Simulation summary

Formula	Symmetry	System	Functional	Remark	Calculated E_gap [eV]	measured
AgSrO₂	No. 123	under uniaxial strain of -0.8% in the [001] direction	HISS	-	0.00	-
TiSrO₃	No. 11	under uniaxial strain of +1.5% in the [001] direction	HSE	-	5.74	TiSrO3 (perovskite): band gap 3.2 eV (n-type anode, band-gap light photon energy)
cubic TaBiBa₂O₆	No. 225	-	DD-r2SCANH	-	4.16	TaBiBa2O6 (R-3): band gap 3.2 eV (film, 40 nm, optical absorption)
TiScMg	No. 129	in the MgScZr lattice	HISS	-	0.00	-
Nb₄Ta₂AsP₅	No. 8	-	GGA-PBEsol	-	0.00	-
HgCd₂Te₃	No. 44	-	HSE	-	0.94	-
MgLiP	No. 186	-	DD-r2SCANH	-	2.77	MgLiP (cubic MgAgAs type (C1b, half-Heusler), F-43m): band gap 2.3 eV (powder, 300 K, UV-Vis diffuse reflectance)
RuSrTeO₆	No. 149	under uniaxial strain of -0.8% in the [0001] direction	BEEF-vdW	doubtful: the gap is so narrow that the bands may be crossed or inverted	0.02	-
Cu₃Si	No. 221	in the Ni₃Si lattice	vdW-DF-cx	-	0.00	-
ordered Na₂Se₀.₅S₀.₅	No. 123	-	r²SCAN	-	2.85	-
MgCu2Zn3	P6/mmm	-	GGA-PBEsol	-	0.00	-
Al3Ga2NPAs3	Cm	-	GW (G0W0@HSE06)	-	1.58	-
Al₃InN₃Sb	No. 6	in the InAl₃N₃As lattice	GGA-PBEsol	-	0.00	-
SnTaCu	No. 194	-	HSE	-	0.00	-
K2CdSiTe4	I-42m	-	LDA	-	1.07	-
GaAuBe₂Se₄	No. 121	-	revTPSS	-	1.32	-